Calculated properties

When La2PbHfO6 (R-3) is calculated with SevenNet-0 (machine-learned potential) (remark: without LO-TO splitting), the highest phonon wavenumber at q = 0 (without LO–TO splitting) is 621 1/cm.
When AsTaBr8 (P2/m) is calculated with PET-OMat-S+D3(BJ) (machine-learned potential) (remark: without LO-TO splitting), the highest phonon wavenumber at q = 0 (without LO–TO splitting) is 249 1/cm.
When a 2D sheet of SnSeTe (with the lattice vectors of MoSeTe) is calculated with optB88-vdW (remark: without LO-TO splitting), the highest phonon wavenumber at q = 0 (without LO–TO splitting) is 166 1/cm.
We ran DFT (PBE) on WC-type NbN (P-6m2) (remark: without LO-TO splitting) and found that its highest phonon wavenumber at q = 0 (without LO–TO splitting) is 514 1/cm.
We ran PET-OMAD-S (machine-learned potential) on In2CS (P3m1) (remark: without LO-TO splitting) and found that its highest phonon wavenumber at q = 0 (without LO–TO splitting) is 522 1/cm.
We ran PET-MAD-S 1.6+D3(BJ) (machine-learned potential) on ZnSe (P4/nmm) (-1.5% biaxial strain in the (001) plane) (remark: without LO-TO splitting) and found that its highest phonon wavenumber at q = 0 (without LO–TO splitting) is 256 1/cm. Experimentally, unstrained ZnSe (zinc blende, F-43m) has a highest zone-centre phonon of 205 cm⁻¹ (powder, 300 K, Raman scattering).
We ran DFT (PBEsol) on tetragonal PbTiO3 (P4mm) (at 10 GPa) (remark: doubtful; without LO-TO splitting) and found that its highest phonon wavenumber at q = 0 (without LO–TO splitting) is 594 1/cm. When PbTiO3 (tetragonal, P4mm) at ambient pressure is measured, the highest zone-centre phonon is 794 cm⁻¹ (single crystal, A1(LO3) mode, Raman).
We ran DFT (PBE) on ordered CdSe0.5Te0.5 (P3m1) ((0001) biaxial strain, ε∥ = +3%, ε⊥ = 0) (remark: without LO-TO splitting) and found that its highest phonon wavenumber at q = 0 (without LO–TO splitting) is 153 1/cm.
We ran DFT (PBEsol) on GaAlSb2 (P-4m2) (remark: without LO-TO splitting) and found that its highest phonon wavenumber at q = 0 (without LO–TO splitting) is 325 1/cm.
When Sc2Ge2S5 (P-3m1) is calculated with rVV10 (remark: without LO-TO splitting), the highest phonon wavenumber at q = 0 (without LO–TO splitting) is 337 1/cm.
When ordered Sn0.5GeSi1.5N4 (C2/m) (uniaxial strain ε = +3.6% along [100]) is calculated with DFT (PBEsol) (remark: without LO-TO splitting), the highest phonon wavenumber at q = 0 (without LO–TO splitting) is 828 1/cm.
We ran PBE+D3(BJ) on graphane (CH) (P-3m1) (+4.5% shear deformation between [11-20] and [1-100]) (remark: without LO-TO splitting) and found that its highest phonon wavenumber at q = 0 (without LO–TO splitting) is 2914 1/cm.
We ran PET-OMat-S (machine-learned potential) on vacancy-ordered double perovskite Rb2TeBr6 (Fm-3m) (remark: without LO-TO splitting) and found that its highest phonon wavenumber at q = 0 (without LO–TO splitting) is 186 1/cm.
We ran SevenNet-0 (machine-learned potential) on ScMnC2 (R-3m) (remark: doubtful: it relaxed to a cell whose proportions differ from the given one's by over 8%; without LO-TO splitting) and found that its highest phonon wavenumber at q = 0 (without LO–TO splitting) is 551 1/cm.
When NiSe (F-43m) is calculated with MACE-MPA-0 (machine-learned potential) (remark: without LO-TO splitting), the highest phonon wavenumber at q = 0 (without LO–TO splitting) is 220 1/cm.
We ran LAK on YNbO4 (Cmmm) (remark: without LO-TO splitting) and found that its highest phonon wavenumber at q = 0 (without LO–TO splitting) is 784 1/cm. In experiments on YNbO4 (M fergusonite (monoclinic), C2/c), the highest zone-centre phonon is 832 cm⁻¹ (Raman-active modes only, Raman spectroscopy).